Q: What does DFT (LDA) give for neutral interstitial Hf (Hf_i) in MgHfNi2Bi2 (#43) (24-atom cell) (remark: doubtful)?
A: The net spin moment of the cell is 0.001 μB and the largest spin moment on one atom is 0.000 μB.

In experiments on undoped Ag3PS4 (Pmn21), the optical gap is 2.43 eV (at room temperature, by diffuse reflectance).
Task: estimate the hybrid DFT (HSE06) result for a Sb substitutional on S (Sb_S) (site 2 of 3) in silver orthothiophosphate (#31) (1 in 16).
Answer: calculated widest gap near the Fermi level 1.182 eV and calculated gap between filled and empty levels 0.000 eV

Task: estimate the DFT (r2SCAN) result for the (0001) surface plane of La2Pt6Zn (#164) (12.1 Å film).
Answer: calculated band gap 0.00 eV

Q: What does rVV10 give for ordered Sr0.5Ca0.5Mg4Ge3 (#139) (remark: doubtful: it includes the strain energy of another functional's geometry)?
A: The energy of mixing from SrMg4Ge3 and CaMg4Ge3 in the P4/mmm structure is 1.141 meV/atom.

Task: estimate the BEEF-vdW result for a neutral vacancy on the Pd sublattice (V_Pd) (next to 3 Cu, 1 Ni and 8 Pd) in Pd6NiCu (#12) (32-atom cell).
Answer: density of states within about 0.4 eV of the Fermi level 1.401 states/eV per atom, spin polarisation near the Fermi level -32.43 % and largest spin moment on one atom 0.936 μB

Q: What does hybrid DFT (HSE06) give for the (1 1 0) surface plane of ScTi2Ru3 (#123) (8.7 Å film) (remark: doubtful)?
A: The density of states within about 0.2 eV of the Fermi level is 0.491 states/eV per atom.

Task: estimate the DFT (r2SCAN) result for a Sb substitutional on Te (Sb_Te) (site 1 of 4) in ordered Mg0.125Cd0.875Te (#42) (1 in 24).
Answer: lattice constant a 9.260 Å, lattice constant b 18.46 Å, lattice constant c 13.11 Å, mean distance from the doped site to its 4 nearest neighbours 2.762 Å and change in volume per atom -0.103 %

Q: What does hybrid DFT (HSE06) give for neutral P on the Ga site (P_Ga) (site 4 of 4) in ordered Ga0.8Al0.2P0.4As0.6 (#44) (50-atom cell)?
A: The calculated widest gap near the Fermi level is 0.743 eV and the calculated gap between filled and empty levels is 0.685 eV.

Task: estimate the DFT (LDA) result for the (0 0 1) surface plane of cesium fluoborate (#62) (11.5 Å film).
Answer: electron affinity 1.43 eV

Task: estimate the DFT-PBEsol result for MnFe2F8 (#121) (remark: not the ground state).
Answer: magnetic moment 1.29 μB per atom

Q: What does hybrid DFT (HSE06) give for H substituting for O in delafossite LaCuO2 (R-3m) (1 in 16)?
A: The calculated widest gap near the Fermi level is 3.316 eV and the calculated gap between filled and empty levels is 0.000 eV.

Task: estimate the DFT (LDA) result for a C substitutional on S (C_S) (4-fold site) in trivanadium tetrasulfide (#176) (1 in 16).
Answer: density of states within about 0.4 eV of the Fermi level 0.605 states/eV per atom

Task: estimate the HSEsol result for a Nb substitutional on Ti (Nb_Ti) in TiPtNiZn (#119) (1 in 8).
Answer: density of states within about 0.4 eV of the Fermi level 0.434 states/eV per atom

Task: estimate the LC-ωPBE result for Sn5PbSiO8 (#1) (close pair).
Answer: calculated widest gap near the Fermi level 7.162 eV and calculated gap between filled and empty levels 7.162 eV

Task: estimate the SG4 result for the (11-20) surface plane of ordered Sr0.5Ca0.5CuAs (#164) (8.3 Å film).
Answer: calculated smallest direct gap 0.485 eV

Task: estimate the hybrid DFT (HSE06) result for Pb substituting for Ti (7-fold site) in Ti5Se4 (I4/m) (1 in 15).
Answer: density of states within about 0.4 eV of the Fermi level 0.441 states/eV per atom